* Sr2MnGe2OS6 [P-421m]: PBEsol (remark: not the ground state) largest spin moment on one atom 4.093 μB
* monoclinic Fe2P2O7 (ferrous pyrophosphate) [P21/c], (010) surface, 9.8 Å film: HSE06 largest spin moment on one atom 3.580 μB
* monoclinic NdB3O6 (neodymium metaborate) [C2/c]: HSE06 largest spin moment on one atom 2.901 μB
* VPt3S4Se4 [Pm]: r2SCAN largest spin moment on one atom 1.230 μB
* CuTa2O6 [P-1]: r²SCAN+rVV10 (remark: not the ground state) largest spin moment on one atom 0.704 μB
* monoclinic FeCsI2Br [C2/m]: optB86b-vdW+U largest spin moment on one atom 3.615 μB
* Cs3IrF6 [C2/m], neutral F interstitial, 30-atom cell: HSE03 (remark: doubtful: differences from other cells or methods may come from unequal k-meshes, smearings or other settings) largest spin moment on one atom 0.639 μB
* rhombohedral IrCa4O6 [R-3c]: r²SCAN+rVV10 largest spin moment on one atom 0.505 μB [lab value: ordered moment 0.42 μB (for Ir, taking the moments' arrangement from a calculation, at 4 K, by neutron diffraction, on a powder)]
* trigonal Nd2O2S (neodymium oxysulfide) [P-3m1], (11-20) surface, 3.9 Å film: PBEsol largest spin moment on one atom 2.819 μB
* (100)-oriented tetragonal FeSb2O6 surface [P42/mnm], 9.4 Å film: HSE06 (remark: doubtful: the result may have an error that comes from the set-up or the analysis) largest spin moment on one atom 3.936 μB
* (10-10)-oriented trigonal CoV2BaO8 surface [P-3], 13.4 Å film: r2SCAN largest spin moment on one atom 0.802 μB
* hexagonal ZnCr2C [P63/mmc]: BLYP (remark: doubtful) largest spin moment on one atom 0.002 μB
* rhombohedral Te4O9 [R-3], point defect As_{Te} (6-fold site), 1 in 8: r2SCAN largest spin moment on one atom 0.061 μB
* orthorhombic Ga2GeO5 [Pnnm], substitutional vanadium on the Ge site, 1 in 4: PBEsol (remark: doubtful: differences from other cells or methods may come from unequal k-meshes, smearings or other settings) largest spin moment on one atom 0.728 μB
* rhombohedral Mn3Na2Cl8 [R-3m]: mBJ largest spin moment on one atom 4.480 μB
* OsTlCl6 [R-3m]: BLYP largest spin moment on one atom 1.694 μB